With BLYP, we obtain for the (10-11) face of Ir3Cu2 (space group R-3m, rhombohedral) (film 6.9 angstroms in thickness) a work function of 4.5 eV.

Calculations on Li2CdTl (space group F-43m, cubic) with DFT (LDA) yield a density of states within about 0.2 eV of the Fermi level of 0.251 states/eV per atom and a mean Fermi velocity of 11.06 10⁵ m/s.

With rev-vdW-DF2, we obtain for the (11-20) surface of LiBa2AgP2 (space group P-6m2) (6.7 Å film) an ionization potential of 3.0 eV.

With SevenNet-0 (machine-learned potential), we obtain for magnesium incorporated on the selenium sublattice (Mg_Se) (site 3 of 3) in HfSe3 (space group P21/m, monoclinic) (1 out of 24) (remark: doubtful: it includes the strain energy of another functional's geometry) a substitution energy of 1.4 eV.

Calculations on a neutral vacant sulfur site (Va_S) (3-fold site) in Ta4AlS8 (space group I-4m2, tetragonal) (26-atom supercell) with DFT-r2SCAN yield a density of states within about 0.4 eV of the Fermi level of 0.309 states/eV per atom.

With OFR2, we obtain for a neutral molybdenum interstitial (Mo_i) in Zr4MoIn3 (space group P4/mmm, tetragonal) (32-atom supercell) a density of states within about 0.4 eV of the Fermi level of 0.606 states/eV per atom.

With MS2, we obtain for Ta2W2Ru (space group I4/mmm, tetragonal) a density of states within about 0.4 eV of the Fermi level of 0.719 states/eV per atom.

Calculations on CaNi2Pd2Ga6 (space group Amm2, orthorhombic) with DFT-r2SCAN yield a bulk modulus of 115 GPa.

With DFT-r2SCAN, we obtain for phosphorus incorporated on the arsenic sublattice (P_As) (site 4 of 4) in Ga6AlAs7 (space group I-4m2, tetragonal) (1 out of 14) a lattice constant a of 3.999 Å, a lattice constant c of 39.54 Å, a mean distance from the doped site to its 4 nearest neighbours of 2.391 Å and a change in volume per atom of -0.813 %.

With DFT-HSE06, we obtain for cadmium incorporated on the antimony sublattice (Cd_Sb) in Hf2Sb (space group I4/mmm, tetragonal) (1 out of 16) a density of states within about 0.4 eV of the Fermi level of 0.552 states/eV per atom.

Calculations on PtSe4 (space group P21/c, monoclinic) with rVV10 yield a density of states within about 0.2 eV of the Fermi level of 0.315 states/eV per atom, a shear modulus (Hill average) of 15.73 GPa, a Young's modulus (Hill average) of 41.40 GPa and a Poisson's ratio (Hill average) of 0.316.

With r2SCAN+rVV10, we obtain for Sr substituting for Rb (site 2 of 2) in Rb2ThSnS4 (space group P2/m) (1 in 8) (remark: doubtful) a net spin moment of the cell of 0.333 μB and a largest spin moment on one atom of 0.044 μB.

With MACE-MPA-0 (machine-learned potential), we obtain for ordered Hf0.2Ti0.8N (space group I4/mmm, tetragonal) a bulk modulus of 248 GPa.

With DFT-HSE06, we obtain for the (110) face of IrPtGe4 (space group I41/amd, tetragonal) (film 6.3 angstroms in thickness) a density of states within about 0.2 eV of the Fermi level of 0.451 states/eV per atom.

Calculations on the (010) surface of SrCuCo2F8 (space group Cmmm) (10.8 Å film) with DFT-r2SCAN yield an ionization potential of 5.7 eV.

Calculations on a neutral vacant copper site (Va_Cu) in Ir2CuAl4 (space group R-3m, rhombohedral) (49-atom supercell, elemental reference states) with optB88-vdW (remark: doubtful: it includes the strain energy of another functional's geometry) yield a formation energy of 0.3 eV.

Calculations on a neutral vacant oxygen site (Va_O) (site 2 of 4) in La2TaNbO8 (space group C2, monoclinic) (24-atom supercell) with DFT-HSE06 yield a calculated widest gap near the Fermi level of 3.152 eV and a calculated gap between filled and empty levels of 1.942 eV.

With rev-vdW-DF2, we obtain for HfZrMo4O16 (space group C2/m, monoclinic) a mean electron effective mass of 1.03 electron masses.

Calculations on 2H-NbS2 (space group P63/mmc) with SCAN yield a density of states within about 0.4 eV of the Fermi level of 0.690 states/eV per atom.

Calculations on P substituting for Se (site 3 of 4) in W3MoS2Se4Te2 (space group P3m1) (1 in 12) with DFT (LDA) (remark: doubtful: it includes the strain energy of another functional's geometry) yield a substitution energy of 0.9 eV.

Calculations on Au substituting for Cr in rock-salt CrN (space group Fm-3m) (1 in 16) with DFT-HSE06 (remark: not the ground state; doubtful: the cell isn't fully relaxed) yield a density of states within about 0.4 eV of the Fermi level of 0.036 states/eV per atom, a spin polarisation near the Fermi level of 16.06 %, a net spin moment of the cell of 46.99 μB and a largest spin moment on one atom of 2.689 μB.

Calculations on a neutral Zn vacancy (site 5 of 6) in Zn6S4SeTe (space group Cm) (36-atom cell) with DFT-r2SCAN yield a calculated widest gap near the Fermi level of 2.009 eV and a calculated gap between filled and empty levels of 0.000 eV.

With MS1, we obtain for the (001) face of Ca3FeN3 (space group Cmcm, orthorhombic) (film 7.4 angstroms in thickness) an ionization potential of 3.1 eV.

Calculations on HfZrCoSi2 (space group C2/m, monoclinic) with DFT-PBEsol yield a formation energy of -1.0 eV per atom.

With DFT-HSE06, we obtain for Ti substituting for Sc in ScVO4 (space group C2/c) (1 in 4) (remark: doubtful) a calculated widest gap near the Fermi level of 1.892 eV. Experiment gives undoped ScVO4 (I41/amd) an optical gap of 3.49 eV (77 K, lowest band of the luminescence excitation spectrum).

With LDA+U, we obtain for the (110) face of VGeO4 (space group I41md, tetragonal) (film 8.9 angstroms in thickness) an electron affinity of 5.8 eV.

With EAM (force field), we obtain for the (001) face of TaMo (space group Pmmm, orthorhombic) (film 11.4 angstroms in thickness) a surface energy of 2.1 J/m².

With BEEF-vdW, we obtain for CdHg4Se3S2 (space group P1, triclinic) a formation energy of -0.2 eV per atom.

Calculations on a neutral manganese antisite on the rhodium site (Mn_Rh) in TiMnRh2 (space group P4/mmm, tetragonal) (32-atom supercell, elemental reference states) with r2SCAN+rVV10 (remark: doubtful: it includes the strain energy of another functional's geometry) yield a formation energy of 1.7 eV.

With DFT-r2SCAN, we obtain for the (100) face of Sc4SbTe3 (space group I4/mmm, tetragonal) (film 5.8 angstroms in thickness) a work function of 3.7 eV.

Calculations on the (10-10) face of MgCu3Zn2 (space group P63/mmc, hexagonal) (film 7.2 angstroms in thickness) with optPBE-vdW yield a density of states within about 0.2 eV of the Fermi level of 0.307 states/eV per atom.

Calculations on iodine incorporated on the sulfur sublattice (I_S) in galena (PbS) (space group Fm-3m, cubic) (1 out of 16) with DFT-HSE06 yield a calculated widest gap near the Fermi level of 0.821 eV and a calculated gap between filled and empty levels of 0.000 eV. In the lab, undoped PbS (NaCl type, Fm-3m) shows a band gap of 0.42 eV.